{"formula": "Cs3In2I5", "sg": "C2/m", "xc": "HSE06 hybrid DFT", "calculated band gap [eV]": 3.18}
{"formula": "trigonal Al1 Li1 Se2", "sg": "No. 164", "case": "constrained to the LiAlS2 lattice", "xc": "DD-r2SCANH", "calculated band gap [eV]": 2.94, "experiment": "unstrained Al1 Li1 Se2 (Pna21): band gap 3.6 eV (powder, optical band gap)"}
{"formula": "CaCuGa2Si", "sg": "Imm2", "xc": "HSE12+SOC", "calculated band gap [eV]": 0.00}
{"formula": "tetragonal Ca1 O6 Ta2", "sg": "No. 123", "xc": "HSE06 hybrid DFT", "calculated band gap [eV]": 3.52, "experiment": "Ca1 O6 Ta2 (phase not stated): band gap 4.0 eV"}
{"formula": "BaLaAl2O6", "sg": "Fm-3m", "xc": "DFT-LDA", "calculated band gap [eV]": 0.00}
{"formula": "monoclinic Br4 F4 Pb3 Sn1", "sg": "No. 8", "case": "uniaxially strained by +1.6% along [010]", "xc": "DD-RSH-CAM+SOC", "calculated band gap [eV]": 3.45}
{"formula": "monoclinic P2 Te4 Ti1 Zr3", "sg": "No. 6", "xc": "sX-LDA", "calculated band gap [eV]": 0.00}
{"formula": "Ti2Cu3Ga", "sg": "P4/mmm", "xc": "HSE06 hybrid DFT", "calculated band gap [eV]": 0.00}
{"formula": "BeGePAs", "sg": "I212121", "xc": "DD-r2SCANH", "calculated band gap [eV]": 1.36}
{"formula": "Na2Be2AsP", "sg": "Imma", "xc": "DFT (PBEsol)", "calculated band gap [eV]": 1.33}
{"formula": "monoclinic As3 Li4 P1 Zn4", "sg": "No. 8", "xc": "r2SCAN+D3(BJ)-ATM", "calculated band gap [eV]": 1.28}
{"formula": "tetragonal Mg1 O3 Zn2", "sg": "No. 119", "xc": "M06-SX", "calculated band gap [eV]": 3.46, "experiment": "Mg1 O3 Zn2 (alloy, P63mc): band gap 3.99 eV (film, optical transmission)"}
{"formula": "ScGa4AlSb6", "sg": "P3m1", "xc": "OFR2", "calculated band gap [eV]": 0.52}
{"formula": "tetragonal Ba1 O4 Pb3", "sg": "No. 107", "case": "uniaxially strained by +0.75% along [100]", "xc": "r2SCAN meta-GGA", "calculated band gap [eV]": 2.28}
{"formula": "orthorhombic O5 Sc2 Si1", "sg": "No. 36", "xc": "HSE06 hybrid DFT", "calculated band gap [eV]": 5.96}
{"formula": "monoclinic In1 Se4 Ta1", "sg": "No. 13", "case": "under uniaxial strain of +2% in the [100] direction, other dimensions fixed", "xc": "HSE06 hybrid DFT", "remark": "doubtful", "calculated band gap [eV]": 0.32}
{"formula": "MoPd2Au2", "sg": "P-3m1", "xc": "r2SCAN meta-GGA", "calculated band gap [eV]": 0.00}
{"formula": "orthorhombic Ba1 O7 Te2 Zn1", "sg": "No. 40", "case": "-3% biaxial strain in (001), no Poisson relaxation", "xc": "DD-r2SCANH", "calculated band gap [eV]": 4.85}
{"formula": "orthorhombic Ba2 Sn1 Zn3", "sg": "No. 25", "xc": "N12", "calculated band gap [eV]": 0.00}
{"formula": "monoclinic Cd2 O4 Si1", "sg": "No. 12", "xc": "HSE06 hybrid DFT", "calculated band gap [eV]": 2.44}
{"formula": "PtAu4", "sg": "I4/m", "case": "+0.75% biaxial strain in the (100) plane", "xc": "HSE06 hybrid DFT", "calculated band gap [eV]": 0.00}
{"formula": "rhombohedral As7 B1 Ga5 In1", "sg": "No. 160", "case": "uniaxially strained by +3% along [0001]", "xc": "DFT-LDA", "calculated band gap [eV]": 0.00}
{"formula": "BaSr2CaPt", "sg": "P4/mmm", "xc": "MS-PBEl", "calculated band gap [eV]": 0.00}
{"formula": "Lu3AlC2F4", "sg": "Cm", "xc": "TASK", "calculated band gap [eV]": 2.11}
{"formula": "CsRb3Cl8", "sg": "Cm", "case": "on the lattice of CsRb3Br8", "xc": "DSH", "calculated band gap [eV]": 5.47}
{"formula": "monoclinic Al1 Ga1 Te3", "sg": "No. 9", "xc": "r2SCANh+SOC", "calculated band gap [eV]": 1.51}
{"formula": "orthorhombic Ba1 F6 Pb2", "sg": "No. 71", "xc": "r2SCAN+rVV10", "calculated band gap [eV]": 4.83}
{"formula": "delafossite AgInO2", "case": "uniaxially strained by +2% along [11-20]", "xc": "HSE06 hybrid DFT", "calculated band gap [eV]": 1.63, "experiment": "unstrained AgInO2 (3-layer polytype, R-3m): band gap 2.1 eV (powder, diffuse reflectance)"}
{"formula": "α-MoCl3", "xc": "rVV10", "calculated band gap [eV]": 1.34}
{"formula": "rhombohedral Cd1 Mn1 Se2", "sg": "No. 166", "xc": "HSE06 hybrid DFT", "calculated band gap [eV]": 0.00}
{"formula": "orthorhombic Ga1 O1 P1 Zn1", "sg": "No. 29", "xc": "r2SCAN meta-GGA", "calculated band gap [eV]": 1.44}
{"formula": "hexagonal B2 Rh3 Sc1", "sg": "No. 191", "case": "under +4.5% shear between [0001] and [1-100]", "xc": "HSE06 hybrid DFT", "calculated band gap [eV]": 0.00}